At the r2SCAN level, Bi₂O₃ (P4̄2₁c) ((001)-plane biaxial strain: -0.5%) shows a volume of 17.2 Å³ per atom. When unstrained Bi2O3 (P-421c) is measured, the volume is 16.88 Å³/atom (diffraction).